Calculations on cobalt platinum fluoride (CoPtF6) (R-3) (biaxial ε∥ = +0.8%, (10-10) plane) with PBEsol (remark: without LO-TO splitting) yield a top optical phonon of 543 cm⁻¹.
Calculations on barium nickel bismuth oxide (BaNiBiO6) (P312) with MACE-MPA-0 (machine-learned potential) yield a shear modulus (Hill average) of 30.81 GPa, a Young's modulus (Hill average) of 82.00 GPa, an elastic constant C11 of 149.2 GPa, an elastic constant C12 of 79.49 GPa, an elastic constant C13 of 51.18 GPa and an elastic constant C33 of 96.05 GPa.
Calculations on ScAg2In4 (P4/mmm) with PBEsol yield an energy of formation of -0.2 eV per atom.
Calculations on aluminum indium phosphide (AlInP2) (Cm) with r²SCAN-L (remark: doubtful: it includes the strain energy of another functional's geometry) yield an energy of mixing from InP and AlP in the P63mc structure of 21.01 meV/atom.
Calculations on BaSr2Zn (I4/mmm) with HSE06 yield a density of states within about 0.2 eV of the Fermi level of 0.872 states/eV per atom.
With HSE06, we obtain for Ag2Cu intermetallic (P4/mmm) (remark: doubtful: it includes the strain energy of another functional's geometry) an energy of formation of 0.1 eV per atom.
With PBEsol, we obtain for scandium indium aluminum nitride (Sc2In2AlN5) (R3m) a mean electron mass of 0.59 electron masses.
Calculations on Ti6Cd2Cu intermetallic (Fmmm) (uniaxial strain ε = +0.75% along [010]) with LDA yield a density of states within about 0.2 eV of the Fermi level of 0.844 states/eV per atom.
With r2SCAN, we obtain for ScAlPAs (R3m) (+1% biaxial strain in the (11-20) plane) a lattice constant c of 41.15 Å, a density of 2.990 g/cm³, a mean distance to the nearest neighbour of 2.481 Å, a shortest distance from P to its first shell of neighbours of 2.387 Å, a longest distance from P to its first shell of neighbours of 2.592 Å and a strain normal to the (11-20) plane of -0.879 %.
With GFN1-xTB (tight binding), we obtain for GaAl3P3Sb (Pmm2) a bulk modulus of 72 GPa.
Calculations on BaSrZr2O6 (I-42m) with MACE-MPA-0 (machine-learned potential) (remark: doubtful: the cell and its end members may not have kept one structure) yield an energy of mixing from BaZrO3 and SrZrO3 in the I4/mcm structure of 6.519 meV/atom.
With HSE06, we obtain for ZrScRh10 intermetallic (C2/m) a theoretical band gap of 0.0 eV.
Calculations on B2Al4P5As (P3m1) (+1.5% biaxial strain in the (0001) plane, other dimensions held) with r2SCAN (remark: without LO-TO splitting) yield a top optical phonon of 705 cm⁻¹.
With r2SCAN, we obtain for delafossite LaCuO2 (R-3m) (biaxial ε∥ = -1.2%, (0001) plane) a volume of 18 Å³ per atom. As measured, unstrained LaCuO2 (R-3m) has a volume of 18.10 Å³/atom (diffraction).
With r2SCAN, we obtain for calcium hafnium oxide (CaHfO3) (R-3c) a volume of 13 Å³ per atom.
With AM05, we obtain for RuNi intermetallic (Pmmn) a density of states within about 0.2 eV of the Fermi level of 1.071 states/eV per atom and a mean Fermi velocity of 3.448 10⁵ m/s.